Computed values

Calculations on TeCl (R-3m) with r2SCAN+D4 yield a volume of 29.4 Å³ per atom.
Calculations on CaHF (calcium hydride fluoride) (P-62m) with r2SCAN yield a volume of 12.4 Å³ per atom.
With PBEsol, we obtain for SrMgZn4P4 (C2/m) a volume of 18.6 Å³ per atom.
Calculations on RbAgAu2Se2 (C2/m) with r2SCAN+rVV10 yield a volume of 28.1 Å³ per atom.
With r2SCAN+rVV10, we obtain for Cs2PdCl6 (cesium hexachloropalladate(IV)) (Fm-3m) a volume of 28.8 Å³ per atom.
Calculations on RbCaAs (P4/nmm) with r2SCAN yield a volume of 35.0 Å³ per atom.
With r2SCAN, we obtain for Ga5Al6 (I4/mmm) a volume of 16.7 Å³ per atom.
Calculations on BaPdC3 (P6/mmm) with PBEsol yield a volume of 15.9 Å³ per atom.
With r2SCAN+D4, we obtain for LuSeI (Pmmn) a volume of 34.2 Å³ per atom.
With r2SCAN+rVV10, we obtain for Si2H2Te (Cmcm) a volume of 20.8 Å³ per atom.
With r2SCAN+rVV10, we obtain for m-lithium zirconate a volume of 10.0 Å³ per atom.
In experiments on SmRh3B2 (P6/mmm), the volume is 13.25 Å³/atom (diffraction). With r2SCAN, we obtain for SmRh3B2 (P6/mmm) a volume of 13.3 Å³ per atom.
With r2SCAN+rVV10, we obtain for KNbO2F (P4/mmm) a volume of 13.5 Å³ per atom.
With r2SCAN+rVV10, we obtain for Rb2Ni3S4 (Fmmm) a volume of 21.6 Å³ per atom.
Calculations on Y4H5 (P-42m) with r2SCAN yield a volume of 15.7 Å³ per atom.
With r2SCAN, we obtain for MoO2F2 (Cc) a volume of 15.3 Å³ per atom.
Calculations on TlLu(SO4)2 (P-3) with r2SCAN+rVV10 yield a volume of 15.1 Å³ per atom.
Calculations on Os2HfAl (Fm-3m) with r2SCAN yield a volume of 15.4 Å³ per atom.
Calculations on LiTaN2 (R-3m) with r2SCAN yield a volume of 10.4 Å³ per atom.
With r2SCAN, we obtain for LaPd2B2C (I4/mmm) a volume of 13.4 Å³ per atom.
Calculations on TlPbBi (P3m1) with r2SCAN+rVV10 yield a volume of 30.7 Å³ per atom.
Calculations on RaBe2O3 (P-62m) with r2SCAN yield a volume of 14.3 Å³ per atom.
Calculations on Cs2Y2W3O13 (C2/c) with r2SCAN yield a volume of 19.5 Å³ per atom.
With r2SCAN, we obtain for LiCaCd (Imm2) a volume of 25.8 Å³ per atom.